Simulation summary

Q: What does r²SCAN give for the (0001) surface of lonsdaleite Ge (H-passivated thin film, t = 16.5 Å)?
A: The calculated minimum direct band gap is 0.298 eV.

Q: What does PET-OMat-S (machine-learned potential) give for BaSrSbVO6 in F-43m, #216?
A: The K0 is 152 GPa.

Q: What does MACE-MPA-0 (machine-learned potential) give for neutral S on the N site in In2NS in R-3m, #166 (28-site supercell, all Δμ = 0 relative to the elemental phases)?
A: The ΔEf is -1.1 eV.

Q: What does LDA give for intermetallic NbVGa6 in C2/m, #12?
A: The electronic DOS in a window of about ±0.4 eV centered on the Fermi energy is 0.303 states/eV per atom.

Q: What does PBE+D3(BJ) give for Sb2AsPO8 in Pm, #6?
A: The static dielectric constant is 27.

Task: estimate the LDA result for Hf5Zr3C2N6 in Pm, #6.
Answer: electronic DOS in a window of about ±0.4 eV centered on the Fermi energy 0.269 states/eV per atom

Task: estimate the SevenNet-0+D3(BJ) (machine-learned potential) result for CdHg5SeS5 in Pm, #6.
Answer: maximum phonon frequency at Γ (simulation cell) 277.9 cm^-1 and mixing energy relative to CdHg5S6 and CdHg5Se6 in the Pm structure 6.231 meV atom⁻¹

Q: What does PBE give for MgAg2 in Immm?
A: The electronic DOS in a window of about ±0.2 eV centered on the Fermi energy is 0.292 states/eV per atom and the avg. Fermi velocity vF is 12.39 10⁵ m/s.

Q: What does MACE-MPA-0+D3(BJ) (machine-learned potential) give for Al2AsPO8 in I-4?
A: The K0 is 19 GPa.

Task: estimate the r²SCAN result for MgCdZnO3 in Cm.
Answer: volume per atom 13 Å³ per atom

Q: What does PET-MAD-S 1.6 (machine-learned potential) give for tantalum nitride (Ta2N) in P-31m, #162?
A: The E_form is -1.0 eV atom⁻¹.
When Ta2N (P-31m) is measured, the formation enthalpy is -270.7 kJ/mol (298.15 K, combustion bomb calorimetry).

Q: What does PBE0 give for an isolated sheet of beta-MgCl2 in P-3m1, #164 (2 ML)?
A: The electron affinity is 1.6 eV.

Task: estimate the PBE result for a neutral In vacancy in intermetallic InAl5 in C2/m, #12 (36-atom host supercell).
Answer: mean radial displacement of the defect's first coordination shell (positive outward) -0.143 angstrom and largest atomic shift in the host crystal 0.176 angstrom

Task: estimate the RPBE result for the (100) surface of intermetallic Ag2CuSn in Pmmn, #59 (4.7 Å thick).
Answer: γ_surf 0.7 J/m²

Q: What does PBEsol give for the (11-20) surface of anti-CdCl2-type Cs2O in R-3m (14.4 Å film)?
A: The electron affinity is 1.4 eV.
Experimentally, Cs2O (R-3m) has an electron affinity of 0.6 eV (approximate).

Task: estimate the PBEsol result for the (100) surface of intermetallic Li2Mg in Cmcm, #63 (4.9 Å thick).
Answer: WF 2.8 eV